DFT results

* Tl2ZnCl4 (P2_1): PET-OMat-S (machine-learned potential) (remark: without LO-TO splitting) highest Γ-point phonon frequency 277 cm⁻¹
* tetragonal SiS2 (I-42d): DFT (PBE) (remark: without LO-TO splitting) highest Γ-point phonon frequency 526 cm⁻¹ [experimental value: SiS2 (bulk chain structure of edge-sharing tetrahedra, Ibam): highest zone-centre phonon 630 cm⁻¹ (Raman)]
* CuPt-ordered GaAlAs2 (R3m): DFT (PBEsol) (remark: without LO-TO splitting) highest Γ-point phonon frequency 358 cm⁻¹
* ordered Hf0.5Zr0.25Ti0.25Se2 (P-42m): SevenNet-l3i5 (machine-learned potential) (remark: without LO-TO splitting) highest Γ-point phonon frequency 263 cm⁻¹
* ordered Si0.125Ge0.875 (Pmm2), +1.5% [100]/[010] shear strain: MACE-MPA-0 (machine-learned potential) (remark: without LO-TO splitting) highest Γ-point phonon frequency 346 cm⁻¹
* Y2AlN3 (P-3m1), at 3 GPa: SevenNet-l3i5 (machine-learned potential) (remark: without LO-TO splitting) highest Γ-point phonon frequency 637 cm⁻¹
* Sn2GeSi (P-4m2), -1% biaxial strain in the (001) plane: PET-OMat-S (machine-learned potential) (remark: without LO-TO splitting) highest Γ-point phonon frequency 326 cm⁻¹
* ordered In0.5Ga0.5P0.5As0.5 (P-4m2), ε_biax = +1.5% in the (001) plane: DFT-LDA (remark: without LO-TO splitting) highest Γ-point phonon frequency 340 cm⁻¹
* ordered Sn0.3Si0.7 (R3m), ε_biax = -1.6% in the (0001) plane: PET-OMat-S (machine-learned potential) (remark: without LO-TO splitting) highest Γ-point phonon frequency 468 cm⁻¹
* ordered W0.5Mo0.5S2 (P-6m2), in the WMoSe4 lattice: optB88-vdW (remark: without LO-TO splitting) highest Γ-point phonon frequency 425 cm⁻¹
* LiI (P6_3mc), ε_biax = -0.75% in the (0001) plane: DFT (PBEsol) (remark: without LO-TO splitting) highest Γ-point phonon frequency 314 cm⁻¹ [experimental value: LiI (Fm-3m): highest zone-centre phonon 144 cm⁻¹ (film, far-infrared transmission)]
* GaAlBi2 (P-4m2), +4.5% shear strain between [100] and [001]: DFT (PBEsol) (remark: without LO-TO splitting) highest Γ-point phonon frequency 286 cm⁻¹